DFT results

TiMoCu2 in No. 187, on the lattice of TiTaCu2 | WC | density of states N(E) averaged over approximately EF ± 0.2 eV 1.089 states/eV per atom
1T-PdTe2, -3% uniaxial strain along [11-20] | r²SCAN | density of states N(E) averaged over approximately EF ± 0.2 eV 0.457 states/eV per atom | average Fermi velocity 6.696 10⁵ m/s | Drude plasma energy ħω_p averaged over directions 5.370 eV | orientationally averaged ρλ figure of merit 13.84 10⁻¹⁶ Ω m² | E_strain 5.700 meV/atom | uniaxial tensile stress (negative in compression) -2.398 GPa; vs experimental value: unstrained PdTe2 (P-3m1): plasma energy = 4.5 eV (in the basal plane, 10 K, infrared reflectivity)
antiperovskite Ti3InC | PBE | density of states N(E) averaged over approximately EF ± 0.2 eV 0.671 states/eV per atom
CsCl-type ScAg | PBEsol | density of states N(E) averaged over approximately EF ± 0.2 eV 0.826 states/eV per atom | average Fermi velocity 4.466 10⁵ m/s | G_Hill 34.62 GPa | E_VRH 92.31 GPa | C11 119.5 GPa | C12 78.39 GPa
HfRh3 in No. 221 | PW91 | density of states N(E) averaged over approximately EF ± 0.2 eV 0.913 states/eV per atom | average Fermi velocity 4.209 10⁵ m/s
B2 RuZr | PBE | density of states N(E) averaged over approximately EF ± 0.2 eV 0.324 states/eV per atom | average Fermi velocity 6.484 10⁵ m/s
BaAu2 in P6/mmm, +1% biaxial strain in the (10-10) plane | LDA | density of states N(E) averaged over approximately EF ± 0.2 eV 0.338 states/eV per atom | average Fermi velocity 6.070 10⁵ m/s
α-Ca | r²SCAN | density of states N(E) averaged over approximately EF ± 0.2 eV 1.176 states/eV per atom | average Fermi velocity 4.595 10⁵ m/s | Drude plasma energy ħω_p averaged over directions 4.629 eV | orientationally averaged ρλ figure of merit 12.84 10⁻¹⁶ Ω m²
AlB2-type VB2 in P6/mmm, +0.75% uniaxial strain along [11-20] | PBEsol | density of states N(E) averaged over approximately EF ± 0.2 eV 0.392 states/eV per atom | average Fermi velocity 5.026 10⁵ m/s | Drude plasma energy ħω_p averaged over directions 6.178 eV | orientationally averaged ρλ figure of merit 7.024 10⁻¹⁶ Ω m² | E_strain 0.872 meV/atom | uniaxial tensile stress (negative in compression) 4.840 GPa
MoRuSi in F-43m | rev-vdW-DF2 | density of states N(E) averaged over approximately EF ± 0.2 eV 0.178 states/eV per atom | average Fermi velocity 3.528 10⁵ m/s
gamma TiAl, at 8 GPa | r²SCAN | density of states N(E) averaged over approximately EF ± 0.2 eV 0.769 states/eV per atom | average Fermi velocity 4.199 10⁵ m/s | Drude plasma energy ħω_p averaged over directions 5.192 eV | Drude ħω_p (ab-plane component) 5.373 eV | c-axis Drude plasma frequency 4.810 eV | orientationally averaged ρλ figure of merit 8.714 10⁻¹⁶ Ω m²
TiZr2N3 in No. 139 | PBEsol | density of states N(E) averaged over approximately EF ± 0.2 eV 0.369 states/eV per atom | Drude plasma energy ħω_p averaged over directions 7.237 eV | Drude ħω_p (ab-plane component) 7.861 eV | c-axis Drude plasma frequency 5.792 eV | orientationally averaged ρλ figure of merit 7.451 10⁻¹⁶ Ω m² | bulk resistivity × MFP, basal plane 6.543 10⁻¹⁶ Ω m²
V in Im-3m, at 16 GPa | PBE | density of states N(E) averaged over approximately EF ± 0.2 eV 1.570 states/eV per atom | average Fermi velocity 4.451 10⁵ m/s | Drude plasma energy ħω_p averaged over directions 9.073 eV | orientationally averaged ρλ figure of merit 3.157 10⁻¹⁶ Ω m²; vs experimental value: V (Im-3m) at ambient pressure: plasma energy = 4.9 eV (295 K, Drude fit)
rock-salt ScSb | r²SCAN | density of states N(E) averaged over approximately EF ± 0.2 eV 0.145 states/eV per atom | Drude plasma energy ħω_p averaged over directions 2.629 eV | orientationally averaged ρλ figure of merit 49.85 10⁻¹⁶ Ω m²
blue gold (AuIn2), +1% uniaxial strain along [001] | PBE+D3(BJ) | density of states N(E) averaged over approximately EF ± 0.2 eV 0.348 states/eV per atom | average Fermi velocity 11.42 10⁵ m/s | E_strain 0.181 meV/atom | uniaxial tensile stress (negative in compression) 0.407 GPa
LiIrAl2 in No. 225, on the lattice of LiIrGa2 | PBEsol | density of states N(E) averaged over approximately EF ± 0.2 eV 0.392 states/eV per atom | average Fermi velocity 7.768 10⁵ m/s
CsCl-type PdIn | LDA | density of states N(E) averaged over approximately EF ± 0.2 eV 0.362 states/eV per atom | average Fermi velocity 9.688 10⁵ m/s
Nb2AlC MAX phase in No. 194, -4.5% biaxial strain in the (10-10) plane, other dimensions held | r²SCAN | density of states N(E) averaged over approximately EF ± 0.2 eV 0.323 states/eV per atom | E_strain 91.86 meV/atom | average of the two in-plane principal stresses (tension taken as positive) -24.93 GPa
NbO in No. 221, at 6 GPa | rev-vdW-DF2 | density of states N(E) averaged over approximately EF ± 0.2 eV 0.368 states/eV per atom
TiNbRu2 in No. 123 | WC | density of states N(E) averaged over approximately EF ± 0.2 eV 0.759 states/eV per atom | average Fermi velocity 3.488 10⁵ m/s
WSiC2 in No. 186 | PBE | density of states N(E) averaged over approximately EF ± 0.2 eV 0.347 states/eV per atom
AlB2-type NbB2, +0.5% uniaxial strain along [0001] | rev-vdW-DF2 | density of states N(E) averaged over approximately EF ± 0.2 eV 0.350 states/eV per atom | average Fermi velocity 8.165 10⁵ m/s | E_strain 0.261 meV/atom | uniaxial tensile stress (negative in compression) 1.605 GPa
Ag in Im-3m | optB86b-vdW (remark: doubtful) | density of states N(E) averaged over approximately EF ± 0.2 eV 0.283 states/eV per atom
Pt2Al3 in No. 164, at 10 GPa | PBE | density of states N(E) averaged over approximately EF ± 0.2 eV 0.173 states/eV per atom